DFT results

Compound; Symmetry; Case; Theory; Remark; Result; experiment
Ti7V6N13; R-3; double counting: following, bands: pbesol, kelvin: 600; PBEsol+DMFT at 600 K; -; magnetic ions' share of the states at the poorer edge of the gap by DMFT, taken as 0 if there is no gap or a wide band sets it 0.00 %; -
MgSn2Y3; #162; -; r²SCAN; -; net magnetic moment 0.22 μB per atom; -
Mo13Si2; #58; nonmagnetic calculation; r²SCAN; -; volume 15.3 Å³ per atom; -
LiNbMnAl; F-43m; -; r²SCAN; -; net magnetic moment 0.50 μB per atom; -
F5GaNi; #5; -; r2SCAN+U; -; volume 11.2 Å³ per atom; -
MnCrVS3; P6322; -; a test of r2SCAN+rVV10's magnetic order (no splitting calculated); not an altermagnet; mean altermagnetic splitting in HSE06 0.000 eV; -
As3Fe4In4O20PTh8; #99; -; r²SCAN; -; bulk modulus 136 GPa; -
BiCo2Se5Y; #6; -; r2SCAN+rVV10; -; "largest atomic moment 2.28 μB; magnetisation 0.00 T; lead of parallel spins over the best other order -141 meV per magnetic atom"; -
As4Te4; #2; nonmagnetic calculation; r2SCAN+rVV10; -; formation energy 0.06 eV per atom; -
F6SeZn; #163; -; r2SCAN+rVV10; -; volume 13.8 Å³ per atom; -
CoCu2GeAs3; C2/m; -; r2SCAN+rVV10; -; "density 7.33 g/cm³; energy above competing phases 103 meV/atom; cohesive energy 3.86 eV/atom; states at Fermi level 0.21 per eV per atom"; -
HNi2Pd6; #225; -; r²SCAN; -; volume 12.9 Å³ per atom; -
InV5O12; C2/c; -; r2SCAN+U; not an altermagnet, but too close in energy to one to be ranked; "spin polarisation of a current along its best direction 0.00 %; largest altermagnetic splitting 0.00 eV; mean altermagnetic splitting 0.000 eV"; -
RuNb2O5; Cm; -; r²SCAN; -; "density 5.46 g/cm³; energy above competing phases 83 meV/atom; cohesive energy 6.62 eV/atom; states at Fermi level 0.15 per eV per atom"; -
AsPd8; #65; -; r²SCAN; -; "density 11.06 g/cm³; energy above competing phases 10 meV/atom; cohesive energy 4.14 eV/atom; states at Fermi level 0.82 per eV per atom"; -
Cu2ZrO4; P2; -; r²SCAN; -; volume 10.9 Å³ per atom; -
BaHfNi2O6; #25; -; r2SCAN+U; -; "largest atomic moment 0.98 μB; magnetisation 0.00 T; lead of parallel spins over the best other order -66 meV per magnetic atom"; -
AlFeO6Sc2; #157; -; r2SCAN+U; -; "largest atomic moment 3.82 μB; magnetisation 0.00 T; lead of parallel spins over the best other order -205 meV per magnetic atom"; -
Fe5N2Zn; #65; -; r²SCAN; -; "density 7.37 g/cm³; energy above competing phases 55 meV/atom; cohesive energy 4.33 eV/atom; states at Fermi level 0.32 per eV per atom"; -
O4Pb2Ru; #135; -; r²SCAN; -; formation energy -1.21 eV per atom; -
IrO5Sr3; #58; -; r²SCAN; -; formation energy -2.36 eV per atom; -
MgTe; F-43m; -; an optimally tuned hybrid with spin-orbit coupling; -; theoretical band gap 3.91 eV; band gap 3.67 eV (2 K)
Cd3Fe9O16; #6; -; r2SCAN+U; -; formation energy -1.59 eV per atom; -
TiRu2O6; P42/mnm; -; r2SCAN+U; -; net magnetic moment 0.00 μB per atom; -